- monoclinic Zr3Ti6CN2 (space group C2/m, #12), under biaxial strain of +2.4% in the (001) plane, other dimensions fixed: r2SCAN+SOC mean density of states in a window of roughly ±0.4 eV centred on EF 0.678 states/eV per atom, E(ε) − E(0) 17.89 meV/atom, mean in-plane stress (negative in compression) 7.334 GPa
- orthorhombic niobium titanium nitride NbTi3N4 (space group Pmmm, #47): MACE-MPA-0 (machine-learned potential) heat of formation -1.6 eV atom⁻¹
- tetragonal strontium calcium sulfide Sr3CaS4 (space group P4/mmm, #123): MACE-MPA-0+D3(BJ) (machine-learned potential) heat of formation -2.3 eV atom⁻¹
- monoclinic ZnIn2GeN4 (space group Pm, #6): PET-MAD-S 1.6 (machine-learned potential) V/N 14 Å3/atom
- rhombohedral Ag3TeF (space group R3, #146): SevenNet-0 (machine-learned potential) (remark: without LO-TO splitting) top zone-centre optical mode 219 cm^-1
- trigonal Y3PS2 (space group P-3m1, #164): vdW-DF3-opt2 V/N 21 Å3/atom
- CdNbAu2 (space group P4/mmm): GGA-PBEsol θD from the mean sound velocity 226.7 K
- rhombohedral Na2PbSe2O8 (space group R-3m, #166): r2SCAN meta-GGA frequency of the lowest Γ-point optical mode (negative values denote imaginary frequencies) -79.72 cm^-1, relative permittivity εr (electronic contribution, averaged over directions) 3.140, n_avg (long-wavelength limit, mean over directions) 1.772, birefringence (ne − no) -0.113
- triclinic As2OSeS (space group P1, #1): r2SCAN+D3(BJ) frequency of the lowest Γ-point optical mode (negative values denote imaginary frequencies) 44.84 cm^-1
- tetragonal SrHfO3, under biaxial strain of +4.5% in the (100) plane, other dimensions fixed: HISS calculated direct gap Eg,dir 6.063 eV; vs measured: SrHfO3 (Pnma): band gap 6.1 eV (film, spectroscopic ellipsometry)
- trigonal potassium tin hydride K2SnH6 (space group P-3m1, #164): DFT-LDA heat of formation -0.1 eV atom⁻¹
- Mg3Y2Sc (space group P4/mmm): r2SCAN meta-GGA phonon-limited basal-plane resistivity at 300 K 33.93 uOhm cm, c-axis ρe-ph at 300 K 36.53 uOhm cm, λ 0.368, 300 K electron mean free path 4.092 nm
- orthorhombic potassium rubidium palladium hydride KRb3Pd2H4 (space group Amm2, #38), -0.8% [010] uniaxial strain: GGA-PBEsol frequency of the lowest Γ-point optical mode (negative values denote imaginary frequencies) 35.87 cm^-1
- orthorhombic Cu2GeS2Te (space group Imm2, #44), +2% [010] uniaxial strain: PBEsol+D3(BJ) V/N 20 Å3/atom
- trigonal HfPt2S2Se4 (space group P3m1, #156): rVV10 heat of formation -0.7 eV atom⁻¹
- cubic barium zirconium palladium oxide Ba2ZrPdO6 (space group Fm-3m, #225): r2SCAN meta-GGA calculated direct gap Eg,dir 1.463 eV
- Au2InGaSeTe3 (space group P1), at 6 GPa: r2SCAN meta-GGA V/N 26 Å3/atom
- trigonal tin cadmium zinc oxide Sn3CdZn2O6 (space group P3m1, #156): GGA-PBEsol mean density of states in a window of roughly ±0.4 eV centred on EF 0.179 states/eV per atom
- tetragonal B4P2AsSb (space group P-4m2, #115): GGA-PBEsol C13 74.43 GPa, C33 281.9 GPa, C44 142.2 GPa, ν_VRH 0.161, Vickers hardness (empirical model) 18.93 GPa, vL (polycrystal) 8.175 km s⁻¹
- orthorhombic zirconium molybdenum nickel silicide ZrMoNiSi3 (space group Amm2, #38): r2SCAN+rVV10 (remark: doubtful: it includes the strain energy of another functional's geometry) heat of formation -0.5 eV atom⁻¹
- LuScB2O6 (space group R-3): WC calculated direct gap Eg,dir 4.413 eV
- monoclinic Ge5C (space group P21, #4), +4.5% [010] uniaxial strain: r2SCAN meta-GGA mean density of states in a window of roughly ±0.4 eV centred on EF 0.174 states/eV per atom, axial stress under uniaxial loading (tensile positive) 0.948 GPa
- B19 MoRh (space group Pmma, #51): HISS (remark: without LO-TO splitting) top zone-centre optical mode 231 cm^-1
- orthorhombic tin telluride SnTe (space group Cmcm, #63): rVV10 (remark: doubtful: it relaxed to a cell whose proportions differ from the given one's by over 8%) mean density of states in a window of roughly ±0.2 eV centred on EF 0.276 states/eV per atom, average vF 5.195 10⁵ m/s
- tetragonal intermetallic Rh2PtAl3 (space group P4/mmm, #123): HSE06 hybrid DFT (remark: doubtful: it includes the strain energy of another functional's geometry) heat of formation -1.3 eV atom⁻¹
- K2AgRhF6 (space group Fm-3m): r2SCAN+D3(BJ) low-frequency dielectric constant 12
- Be3Cd2Zn2S7 (space group R3m): GGA-PBEsol V/N 18 Å3/atom
- hexagonal calcium gold boride CaAuB (space group P-6m2, #187): N12 (remark: doubtful) average vF 5.850 10⁵ m/s, ρ0λ along c 13.56 10⁻¹⁶ Ω m²
- cubic magnesium zinc thallium fluoride MgZnTl2F6 (space group Fm-3m, #225): GGA-PBEsol V/N 14 Å3/atom
- orthorhombic intermetallic SrPd2Al (space group Pmmn, #59): PET-OMat-S (machine-learned potential) K0 51 GPa
- trigonal Mg2GeO4 (space group P-3m1, #164): r2SCAN-L heat of formation -2.4 eV atom⁻¹
- monoclinic hafnium niobium vanadium nitride Hf2NbVN2 (space group Pm, #6): GGA-PBEsol frequency of the lowest Γ-point optical mode (negative values denote imaginary frequencies) 121.8 cm^-1, λ 0.313, 300 K electron mean free path 5.808 nm